Calculated properties

formula, symmetry, system, functional, remark, computed energy gap [eV], experiment
KBO2, R-3c, -, RPBE, -, 4.11, -
Bi2 Ca1 Mg2, P-3m1, -, optB86b-vdW, -, 0.59, -
Rb3Sb2Br9, P-3m1, on the r2SCAN+rVV10 structure, mTASK, -, 2.60, optical gap = 2.48 eV (at an unstated temperature)
P1 Rb1 Se6, Pca2₁, -, RPBE, it relaxed far from the starting structure, 1.68, -
Eu1 Ge1 Li2 S4, I-42m, -, HSEsol, -, 2.00, band gap = 2.54 eV (tetragonal)
indium hydroxide (In(OH)₃), R-3, -, B3LYP, -, 4.74, "In(OH)3 (cubic, Im-3): band gap = 4.99 eV (powder, UV-vis diffuse reflectance)"
calcite-type cadmium carbonate, -, -, DFT-HSE06, -, 4.67, -
NaCl-type cesium fluoride, -, -, DFT-HSE06, -, 7.16, band gap = 10.0 eV
chromium(III) fluoride (CrF₃), R-3c, -, r2SCANh, -, 4.60, -
tetragonal thallium monosulfide, I4/mcm, based on the r²SCAN-rVV10 crystal structure, QSGW with the vertex, -, 1.48, band gap = 0.9 eV
tetraindium tritelluride (In₄Te₃), Pnnm, -, r2SCAN+D3, -, 0.34, band gap = 0.48 eV
haydeeite (Cu₃Mg(OH)₆Cl₂), -, -, vdW-DF-cx, -, 0.33, -
ZnTe, F-43m, -, r2SCAN0, -, 3.21, band gap = 2.3 eV (300 K)
argyrodite-type Ag₇AsS₆, -, r2SCAN-optimized structure, PBE0, -, 2.18, -
chalcopyrite CuAlS2, I-42d, -, HSEsol, -, 3.07, "band gap = 3.5 eV (chalcopyrite, 298 K)"
marcasite FeTe2, Pnnm, -, revPBE+D3, -, 0.08, band gap = 0.92 eV (thermal gap)
Cl1 Nb1 O8 Pb2 Se2, P2₁, r2SCAN-optimized structure, HISS, -, 4.14, Cl1 Nb1 O8 Pb2 Se2 (monoclinic): band gap = 3.67 eV
hexagonal sodium antimonide, P6₃/mmc, based on the r²SCAN-rVV10 crystal structure, HISS, -, 1.34, "band gap = 1.1 eV (hexagonal, n-type photocathode)"
LiTi₂O₄ spinel, -, -, HSEsol, -, 0.26, -
orthorhombic sodium tetrafluoroborate, -, -, B3LYP, -, 10.34, -
Tl2TeI6, P21/c, -, r2SCAN0, -, 3.02, optical gap = 1.47 eV (optical)
Mn3 S12 Sb4 Sm2, C2/m, r2SCAN-optimized structure, LC-ωPBE, 4f levels left out, 5.95, optical gap = 1.5 eV
KTaO3, Pm-3m, on the r2SCAN structure, mTASK, -, 3.31, "band gap = 3.62 eV (perovskite, cubic, 286 K, second of two analyses, Faraday effect)"
rocksalt rubidium hydride, -, -, DFT-HSE06, -, 3.90, "band gap = 4.91 eV (powder, optical transmission)"